Computed values

When CuAl2-type Ta2Ni [I4/mcm] (-1.5% biaxial strain in the (001) plane) is calculated with PET-MAD-S 1.6 (machine-learned potential), the cell volume per atom is 15 Å³ per atom. Measurements on unstrained Ta2Ni (I4/mcm) find a volume of 15.69 Å³/atom (diffraction). We ran HSE06 on Al₃Rh₂Mn [P4/mmm] (-1.5% biaxial strain parallel to (001)) and found that its mean density of states in a window of roughly ±0.2 eV centred on E_F is 0.245 states/eV per atom, its spin polarization near the Fermi level is -43.36 %, its highest spin moment of any atom is 3.631 Bohr magnetons, its elastic strain energy is 4.669 meV per atom and its ⟨σ_∥⟩ (tension positive) is -3.542 GPa. When sodium zirconium oxide (Na₂ZrO₃) [C2/c] (using the Na₂TiO₃ cell parameters) is calculated with TASK, the calculated band-gap energy is 5.8 eV. When Zn₄CdSeTe₄ [Imm2] is calculated with LDA, the hole eff. mass (directional harmonic avg.) is 0.189 mₑ, the G_VRH is 24.27 GPa, the Hill Young's modulus E_H is 63.56 GPa, the isotropic Poisson ratio (VRH) is 0.309 and the polycrystalline longitudinal elastic wave velocity v_l is 3.875 km/s. When dipotassium monoxide (K₂O) [P4₂/mnm] is calculated with PBEsol, the average electron effective mass is 0.37 mₑ. When AlNi₂Ta [Fm3̄m] is calculated with PBEsol (remark: without LO-TO splitting), the highest optical phonon frequency at Γ is 303 cm^-1. When Sb₂N₂TeSe [P1̄] is calculated with BEEF-vdW (remark: doubtful: it relaxed to a cell whose proportions differ from the given one's by over 8%), the average electron effective mass is 1.22 mₑ. We ran PBEsol on SrLa2Se4 [Fd-3m] and found that its G_VRH is 7.52 GPa, its Hill Young's modulus E_H is 21.33 GPa, its single-crystal elastic constant C11 is 47.71 GPa, its single-crystal elastic constant C12 is 41.96 GPa and its single-crystal elastic constant C44 is 13.98 GPa. We ran r2SCAN+D3(BJ)-ATM on V₂Au₂MgBaO₈ [P3̄] (remark: without LO-TO splitting) and found that its highest optical phonon frequency at Γ is 885 cm^-1. We ran r2SCAN on Ga₂InAs₃ [Cmc2₁] (remark: without LO-TO splitting) and found that its highest optical phonon frequency at Γ is 264 cm^-1. When Nb₃Zr [Fm3̄m] is calculated with PBEsol+SOC, the calculated band-gap energy is 0.0 eV. In experiments on Zr0.25Nb0.75 (alloy), the band gap is 0 eV (metallic, no gap). When Be₂Cs₂Br₅Cl [Cm] is calculated with EV93, the hole eff. mass (directional harmonic avg.) is 2.058 mₑ. When wurtzite boron monophosphide (uniaxially strained by +1% along [112̄0]) is calculated with r2SCAN, the cell volume per atom is 12 Å³ per atom. Measurements on unstrained BP (F-43m) find a volume of 11.68 Å³/atom (diffraction). We ran r2SCAN on Pd4Te7Se [P3m1] and found that its D_calc is 7.911 g/cm³, its mean NN distance is 2.669 angstrom, its unit-cell edge length a is 8.073 angstrom, its c-axis length is 5.199 angstrom, its average distance d_avg from Te to the 3 nearest atoms is 2.712 angstrom and its average distance d_avg from Se to the 3 nearest atoms is 2.595 angstrom. When PtFe₇ [Im3̄m] is calculated with SevenNet-0 (machine-learned potential), the G_VRH is 50.22 GPa, the Hill Young's modulus E_H is 136.5 GPa, the single-crystal elastic constant C11 is 182.5 GPa, the single-crystal elastic constant C12 is 151.0 GPa, the single-crystal elastic constant C44 is 103.4 GPa and the isotropic Poisson ratio (VRH) is 0.359. We ran vdW-DF-cx on Pb₅SnSi₂ [I4̄] and found that its E_f is 0.4 eV/atom. We ran HSE06 on La2MnCoSi6 [Amm2] and found that its cell volume per atom is 17 Å³ per atom. We ran LDA on A15 SnV₃ and found that its lowest ω_opt(Γ) (< 0 if imaginary) is 90.51 cm^-1. When Zr₃SeS [Cmcm] is calculated with r2SCAN+D3(BJ), the E_f is -1.4 eV/atom. When Sn₂TiZr₅ [I4/mmm] is calculated with PBEsol, the cell volume per atom is 21 Å³ per atom. We ran PBEsol on Y2InGaN4 [Amm2] and found that its E_f is -0.8 eV/atom. When Pt₈La₂CaSr [C2/m] is calculated with PBEsol, the E_f is -0.8 eV/atom. We ran r2SCAN on AgCuCs₂Po₂ [P4̄m2] (remark: doubtful: the cell and its end members may not have kept one structure) and found that its ΔH_mix relative to CsAgPo (P4/nmm) and CsCuPo (P4/nmm) is 19.91 meV per atom. When ZrWS₂Se₂ [P3m1] is calculated with HSE06+D3(BJ), the calculated band-gap energy is 0.0 eV.